1. C4H9N7 (P21/m): r2SCAN+rVV10 electron effective mass 2.00 mₑ
2. IrIn2 (Fm-3m): sX-LDA density of states N(E) averaged over approximately E_F ± 0.2 eV 0.398 states/eV per atom, average Fermi velocity 10.57 10⁵ m/s
3. SrIn2O4 (strontium indate) (R-3m): DFT-LDA mean atomic volume 15.5 Å3/atom; vs experiment: SrIn2O4 (Pnma): volume 13.10 Å³/atom (diffraction)
4. Ga2AlN2Sb (P63mc), at 0.5 GPa: vdW-DF-cx calculated band gap 0.00 eV
5. C12H12N2Te2 (P-1): DFT-LDA hole effective mass (harmonic mean over directions) 1.214 mₑ
6. CuNNpO (P4/nmm): GGA-PBEsol net spin moment 0.75 μB per atom
7. Au2F7Zn2 (C2/m): GGA-PBEsol mean atomic volume 18.1 Å3/atom
8. KNaSr2Cl6 (R3), -2.4% biaxial strain in the (10-10) plane, other dimensions held: HSE06 hybrid DFT electron effective mass 0.44 mₑ
9. Ge3Pd4Sr2Zn (P-4m2): r2SCAN meta-GGA ΔE_f -0.71 eV/atom
10. Ag2AsF5O (Imm2): LAK (remark: doubtful) hole effective mass (harmonic mean over directions) 8.718 mₑ
11. InKO2 (R-3m): PET-OMat-S (machine-learned potential) mean atomic volume 15.1 Å3/atom
12. PtTe6VZr (Cm): BEEF-vdW net spin moment 0.16 μB per atom
13. Cr2O8Sr3 (R-3m): r2SCAN meta-GGA density of states N(E) averaged over approximately E_F ± 0.4 eV 0.381 states/eV per atom, spin polarization P close to the Fermi level 100 %, largest atomic spin magnetic moment 1.002 μ_B
14. Hf2OSn (Fdd2), at 8 GPa: GGA-PBEsol density of states N(E) averaged over approximately E_F ± 0.2 eV 0.269 states/eV per atom
15. In2PdPt3 (P4/mmm): mBEEF ΔE_f -0.30 eV/atom
16. Ge2TaTi6 (P-62m): r2SCAN meta-GGA crystallographic density D_x 6.653 g/cm^3, average nearest-neighbour interatomic distance 2.644 angstrom, lattice constant a 6.949 angstrom, cell length c 3.661 angstrom, average of the 9 shortest interatomic distances from the Ta site 2.665 angstrom